Sr2CaF6 (space group Immm), at 5 GPa
functional: DFT-PBEsol
volume per atom: 14.2 Å³/atom

Ag1 Br6 K2 Sb1 (space group Fm-3m)
functional: DFT (r2SCAN)
volume per atom: 34.4 Å³/atom

LaPtAl3 (space group I4mm)
functional: DFT (r2SCAN)
volume per atom: 20.4 Å³/atom

Al1 Ga2 N3 (space group Cmc21), +1.2% [010] uniaxial strain
functional: DFT-PBEsol
volume per atom: 11.1 Å³/atom

Br6 Ge1 K2 (space group P21/c)
functional: PET-OMat-S (machine-learned potential)
volume per atom: 34.3 Å³/atom

ordered InSb0.25As0.75 (space group P-43m)
functional: PW91
volume per atom: 30.9 Å³/atom

TiSn2S6 (space group P-3m1)
functional: PBE+D3(BJ)
volume per atom: 21.1 Å³/atom

Hf2 O8 Si1 Sn1 (space group Imm2)
functional: DFT-PBEsol
volume per atom: 11.2 Å³/atom

Ge3Si3N8 (space group C2), +1.2% uniaxial strain along [001]
functional: DFT (LDA)
volume per atom: 10.3 Å³/atom

Zr3Mo3Si2 (space group R32)
functional: DFT-PBEsol
volume per atom: 16.6 Å³/atom

ordered Mg0.5Zn0.5O (space group Pmc21), +3% [100] uniaxial strain
functional: PET-MAD-S 1.6 (machine-learned potential)
volume per atom: 11.9 Å³/atom

Co1 Pt2 Si4 Ti1 (space group Pm), +1.5% [010] uniaxial strain
functional: MACE-MPA-0 (machine-learned potential)
volume per atom: 14.5 Å³/atom

LiCuIn2Se4 (space group I-4), -3.6% biaxial strain in the (001) plane
functional: DFT-PBE
volume per atom: 25.3 Å³/atom

Cu1 O1 S1 Y1 (space group Pmm2)
functional: DFT-PBEsol
volume per atom: 16.6 Å³/atom

Al1 B7 N6 P2 (space group Pm), under an applied pressure of 1 GPa
functional: GFN1-xTB (tight binding)
volume per atom: 10.7 Å³/atom

rhombohedral LaAlO3 (space group R-3c), +1% [0001] uniaxial strain
functional: DFT-PBEsol
volume per atom: 10.9 Å³/atom
lab value: unstrained LaAlO3 (R-3c): volume = 11.05 Å³/atom (diffraction)

Sc4N3F3 (space group C2), -1% uniaxial strain along [100]
functional: PET-MAD-S 1.6 (machine-learned potential)
volume per atom: 12.8 Å³/atom

O3 Sc1 Y1 (space group P3m1)
functional: DFT-PBEsol
volume per atom: 12.1 Å³/atom

Al3 Au2 Co2 In3 (space group Pm), ε_biax = -1.2% in the (001) plane
functional: DFT (LDA)
volume per atom: 16.8 Å³/atom

F4 Mn1 Ni1 (space group Cmmm), ε_biax = +1.5% in the (100) plane
functional: MACE-MPA-0 (machine-learned potential)
volume per atom: 13.1 Å³/atom

Nb2CN (space group C2/m), -4.5% biaxial strain in the (001) plane
functional: PET-OMat-S (machine-learned potential)
volume per atom: 10.7 Å³/atom

perovskite-type Sc3InB, under an applied pressure of 12 GPa
functional: CHGNet 0.3.0 (machine-learned potential)
volume per atom: 17.9 Å³/atom
lab value: Sc3InB (Pm-3m) at ambient pressure: volume = 18.96 Å³/atom (diffraction)

In2 Pt1 (space group Fm-3m)
functional: MS2
volume per atom: 21.5 Å³/atom
lab value: volume = 21.48 Å³/atom (diffraction)

olivine MgNiSiO4
functional: PBE+U
volume per atom: 10.5 Å³/atom

In1 P1 Pt5 (space group P4/mmm), ε_biax = -0.75% in the (001) plane
functional: MACE-MPA-0 (machine-learned potential)
volume per atom: 16.0 Å³/atom

Al1 Cu1 O6 Ti2 (space group R3), ε_biax = -1.5% in the (0001) plane
functional: DFT-PBEsol
volume per atom: 9.5 Å³/atom

N5 Sc4 Y1 (space group R-3m), ε_biax = -4.5% in the (0001) plane
functional: DFT-PBEsol
volume per atom: 11.0 Å³/atom

O5 Ti1 W1 (space group Amm2), -0.8% [010] uniaxial strain
functional: BLYP
volume per atom: 13.6 Å³/atom

Al6 N8 Sn1 Zn1 (space group Pm), -1.5% [010] uniaxial strain
functional: SevenNet-l3i5 (machine-learned potential)
volume per atom: 11.3 Å³/atom

Co7 Ge6 Zr4 (space group Im-3m)
functional: DFT (r2SCAN)
volume per atom: 14.1 Å³/atom

ordered Ta0.6Nb0.4Ru (space group P4/mmm), ε_biax = -1% in the (110) plane
functional: PET-MAD-S 1.6 (machine-learned potential)
remark: doubtful: it relaxed to a cell whose proportions differ from the given one's by over 8%
volume per atom: 15.6 Å³/atom

ordered Cd0.5Zn0.5F2 (space group Cmmm)
functional: DFT (LDA)
volume per atom: 12.8 Å³/atom